DFT results

Calculations on an isolated sheet of Ta2SiS2 with PBE+D3(BJ) yield a density of states N(E) averaged over approximately EF ± 0.2 eV of 0.343 states/eV per atom.

Calculations on BiRuO3 (R3c) with PBEsol yield an atomic volume of 12 A^3/atom.

When Ti2N (P42/mnm) is measured, the formation enthalpy is -397.4 kJ/mol, or -1.373 eV/atom (handbook value quoted as experimental). Calculations on epsilon-Ti2N (P42/mnm) with PBEsol (remark: doubtful: it includes the strain energy of another functional's geometry) yield an E_form of -1.5 eV atom⁻¹.

Calculations on LaPd2Sb2 (P4/nmm) with rVV10 yield a density of states N(E) averaged over approximately EF ± 0.4 eV of 0.426 states/eV per atom.

Calculations on an isolated sheet of WSeTe (two layers, turned 180°, Te over W) with rev-vdW-DF2 (remark: doubtful) yield an E_vac − E_VBM of 5.5 eV.

Measurements on Ti3Al (P63/mmc) find a formation enthalpy of -101.2 kJ/mol (from fcc Al and alpha-Ti). With LDA, we obtain for D019 trititanium aluminide (remark: doubtful: it includes the strain energy of another functional's geometry) an E_form of -0.3 eV atom⁻¹.

Calculations on TiVCrN3 (P-3m1) with PBEsol yield a density of states N(E) averaged over approximately EF ± 0.4 eV of 0.627 states/eV per atom, a spin polarization near the Fermi level of 13.14 % and a largest local magnetic moment (spin contribution) of 2.149 μ_B.

Calculations on PbSiSnGe (Pm) (1 + 1 superlattice) with TPSS yield a density of states N(E) averaged over approximately EF ± 0.4 eV of 0.202 states/eV per atom.

With PBE, we obtain for Al2Ga2SbAs3 (R3m) an atomic volume of 25 A^3/atom.

Calculations on VFe2Al (Fm-3m) with PET-OMat-S (machine-learned potential) yield an atomic volume of 12 A^3/atom.

Calculations on ordered CdS0.5Se0.5 (P6_3mc) with r²SCAN yield an E_form of -0.8 eV atom⁻¹.

Calculations on face-centered cubic platinum with PBEsol (remark: doubtful) yield a density of states N(E) averaged over approximately EF ± 0.4 eV of 1.552 states/eV per atom.

Calculations on Na2GaAlO4 (P-3m1) with PBE yield a harmonic mean of the directional hole effective masses of 1.337 m_0.

With PBEsol, we obtain for LaScTaNbO8 (P1) (2 + 2 superlattice) a theoretical density of 6.625 g/cm³, a mean nearest-neighbour distance of 1.955 Å, a unit-cell parameter a of 6.567 Å, a lattice constant b of 6.567 Å, a c-axis lattice parameter of 7.350 Å and an average distance d_avg from Nb to the 4 nearest atoms of 1.876 Å.

Calculations on PtSeTe (P3m1) with PBE yield a density of states N(E) averaged over approximately EF ± 0.4 eV of 0.319 states/eV per atom.

With PBE, we obtain for LiMgBi (P4/nmm) a density of states N(E) averaged over approximately EF ± 0.4 eV of 0.203 states/eV per atom.

Calculations on Li2NbBiO6 (R-3) (1 + 1 superlattice) with SevenNet-0 (machine-learned potential) yield an atomic volume of 12 A^3/atom.

With SevenNet-0 (machine-learned potential), we obtain for Cu6GaSn (P-6m2) (1 + 1 superlattice) a polycrystalline shear modulus in the Voigt-Reuss-Hill approximation of 22.20 GPa, a Hill Young's modulus EH of 62.65 GPa and a highest Γ-point phonon frequency of the simulation cell of 215.5 1/cm.

Calculations on ZrSSe (I2_12_12_1) with PBE yield a harmonic mean of the directional hole effective masses of 1.330 m_0.

With PBE, we obtain for Ni3Sn2Sb2 (Cm) a density of states N(E) averaged over approximately EF ± 0.4 eV of 0.425 states/eV per atom.

Calculations on PdPtGe2 (Pmc2_1) with PBE yield a density of states N(E) averaged over approximately EF ± 0.4 eV of 0.269 states/eV per atom.

Calculations on Ga4Sb3P (P-43m) with LDA yield an E_form of -0.2 eV atom⁻¹.

Calculations on an isolated sheet of copper(I) iodide (two layers, parallel, I over I) with PBE+D3(BJ) yield an E_vac − E_VBM of 4.7 eV.

Calculations on an isolated sheet of ordered In0.5Ga0.5S (two layers, parallel, S over Ga) with PBE+D3 (remark: doubtful) yield a CBM depth below vacuum of 4.3 eV.

With LDA, we obtain for In2Al2PNSb2 (P3m1) (1 + 1 superlattice) a density of states N(E) averaged over approximately EF ± 0.4 eV of 0.166 states/eV per atom.

With PBEsol, we obtain for 2H-CuScO2 (P63/mmc) (remark: doubtful) a harmonic mean of the directional hole effective masses of 1.962 m_0.

With MACE-MPA-0 (machine-learned potential), we obtain for Ta2CN (P-6m2) (4 + 4 superlattice) an atomic volume of 11 A^3/atom.

With r²SCAN, we obtain for NbMoSe2S2 (P-6m2) (2 + 2 superlattice) a computed electronic band gap of 0.0 eV.

With PBE, we obtain for CaPbCl4 (R-3m) (1 + 1 superlattice) (remark: doubtful) a harmonic mean of the directional hole effective masses of 0.972 m_0.

With PBEsol, we obtain for ScInO3 (P6_3/mmc) a CBM effective mass of 0.29 m_0.

With LDA, we obtain for SrTl2 (P63/mmc) a computed electronic band gap of 0.0 eV.

With rev-vdW-DF2, we obtain for TaWS4 (P-6m2) a unit-cell parameter a of 3.244 Å, a c-axis lattice parameter of 12.27 Å, a theoretical density of 7.318 g/cm³, a mean nearest-neighbour distance of 2.445 Å and an average distance d_avg from S to the 3 nearest atoms of 2.445 Å.